DFT results

Formula	Space group	Case	Functional	Remark	Result	lab value
YAlSi	-	(110) surface slab, about 7 Å thick (on the ordered crystal's own axes)	DFT (PBEsol)	-	density of states N(E) averaged over approximately E_F ± 0.2 eV 0.453 states/eV per atom	-
MgTi3C	Pm-3m	point defect In(Mg), 1 in 8	DFT (PBEsol)	-	density of states N(E) averaged over approximately E_F ± 0.4 eV 0.633 states/eV per atom	-
Ba8Sr2Ca	P-1	neutral point defect v(Ba) (next to 7 Ba and 1 Sr), 33-atom cell	r2SCAN meta-GGA	-	average nearest-neighbor outward relaxation at the defect site -0.187 Å; displacement d_max of the most displaced host atom 0.270 Å	-
Ga3AlP2As2	P-4m2	point defect Ge(As), 1 in 8	HSE06 hybrid DFT	-	theoretical widest gap in the density of states around E_F 1.337 eV; theoretical gap between the highest occupied and lowest unoccupied levels 0.000 eV; maximum site-projected spin moment 0.213 μB	-
Ba3Au2Zn2P4	P-3m1	-	WC	-	density of states N(E) averaged over approximately E_F ± 0.4 eV 0.158 states/eV per atom	-
Al2TaNbO8	Cm	-	B3LYP	-	theoretical E_gap 5.53 eV	-
Pb2CdO2I2	C2/m	free-standing 2D crystal, 1 layer	r2SCAN meta-GGA	doubtful: it includes the strain energy of another functional's geometry	heat of formation -1.13 eV/atom	-
SrZnGa	Imm2	(010) surface, 11.3 Å film	HISS	-	theoretical E_gap 0.00 eV	-
CaRuRhAs2	I-4m2	(100) slab, 8.2 Å film	DFT-LDA	-	theoretical E_gap 0.00 eV	-
TaIrCo4	F-43m	neutral Ir vacancy, 24-atom cell, from the pure elements	DFT (PBEsol)	-	formation energy E_f 3.18 eV	-
MgTaPt2	P4/mmm	(110) surface, 10.1 Å film	r2SCAN+SOC	doubtful	density of states N(E) averaged over approximately E_F ± 0.2 eV 0.565 states/eV per atom	-
PrAl2Si2	P-3m1	-	r2SCAN meta-GGA	-	total magnetic moment per atom 0.50 μ_B/atom	-
K2ZnTe2	C2/c	-	r2SCAN meta-GGA	-	a 10.07 Å; unit-cell parameter b 14.10 Å; c-axis lattice parameter 6.946 Å	-
Sc2In3Ga3N8	Cm	neutral point defect v(Ga) (site 1 of 3), 32-atom cell	r2SCAN meta-GGA	doubtful: the cell, or its vacuum, may be too small for this result	theoretical widest gap in the density of states around E_F 0.713 eV; theoretical gap between the highest occupied and lowest unoccupied levels 0.617 eV	-
ordered GaSe0.5S0.5	P2/m	free-standing 2D crystal, 2 layers	HSE06+D3(BJ)	-	CBM effective mass 0.20 m_e	-
In2Al2S3Se	-	free-standing 2D crystal	r2SCAN meta-GGA	-	a 3.754 Å; unit-cell parameter b 6.524 Å; ⟨d_NN⟩ 2.357 Å; vertical height h between the lowest and highest atoms 5.058 Å; Al–neighbour distance averaged over the 4 closest atoms 2.419 Å	-
HfMoPt4Si6	Pm	Ge substituting for Si (next to 2 Hf, 2 Mo and 2 Pt), 1 in 12	rev-vdW-DF2	-	density of states N(E) averaged over approximately E_F ± 0.4 eV 0.285 states/eV per atom	-
NiCu5	P-3m1	(10-10) slab, 4.3 Å film	HSE06 hybrid DFT	-	density of states N(E) averaged over approximately E_F ± 0.2 eV 0.233 states/eV per atom; spin polarization ratio near the Fermi energy -5.76 %; maximum site-projected spin moment 0.971 μB	-
RbCrI3	P-1	neutral point defect v(Rb), 30-atom cell	ωB97X	doubtful: the result may have an error that comes from the set-up or the analysis	theoretical widest gap in the density of states around E_F 4.703 eV	-
TlAlI4	P21/c	neutral point defect v(I) (site 2 of 4), 24-atom cell	DFT (PBEsol)	-	net μ_spin per cell 1 μB; maximum site-projected spin moment 0.289 μB	-
La2BiO2	I4/mmm	neutral point defect v(O), 25-atom cell	SCAN+rVV10	-	density of states N(E) averaged over approximately E_F ± 0.4 eV 0.282 states/eV per atom	-
Ga2Al3As3Sb2	I-4m2	(100) slab, 6.2 Å film	HSE06 hybrid DFT	-	IP 5.22 eV	-
Pt5Ni3	P4/mmm	-	PET-OMat-S (machine-learned potential)	-	bulk modulus B 220 GPa	-
Fe6Co3PtNi2	P4/mmm	point defect Zn(Fe) (site 2 of 3), 16.7% Zn	TM	-	density of states N(E) averaged over approximately E_F ± 0.4 eV 0.830 states/eV per atom; spin polarization ratio near the Fermi energy -64.59 %; net μ_spin per cell 20.73 μB; maximum site-projected spin moment 2.921 μB	-
NiB	I41/amd	(110) surface, 6.2 Å film	HSE06 hybrid DFT	-	density of states N(E) averaged over approximately E_F ± 0.2 eV 0.253 states/eV per atom	-
Pu2Pd2In	P4/mbm	(100) slab, 11.1 Å film	HSE06 hybrid DFT	not the ground state	theoretical E_gap 0.00 eV	-
Cu3Au-type ZnPt3	-	-	DFT (PBEsol)	-	average volume per atom 14.5 A^3/atom	volume 14.75 Å³/atom (diffraction)
ZrS2I2	C2/m	neutral point defect Zr(S) (site 1 of 2), 30-atom cell, from the pure elements	rVV10	-	formation energy E_f 1.30 eV	-
CsNiC2N2Br	I4/mmm	neutral point defect v(N), 28-atom cell	DFT (PBEsol)	doubtful: the cell isn't fully relaxed	net μ_spin per cell 3 μB; maximum site-projected spin moment 1.339 μB	-
B2 CoAl	Pm-3m	Ni substituting for Co, 1 in 16	PET-OMat-S (machine-learned potential)	-	ΔE_sub 0.04 eV	-
W2N3	-	point defect S(N) (3-fold site) in a sheet, 1 in 21	BEEF-vdW	doubtful: it includes the strain energy of another functional's geometry	ΔE_sub -1.84 eV	-
MnPd8	I4/mmm	-	SevenNet-0 (machine-learned potential)	-	heat of formation -0.09 eV/atom	-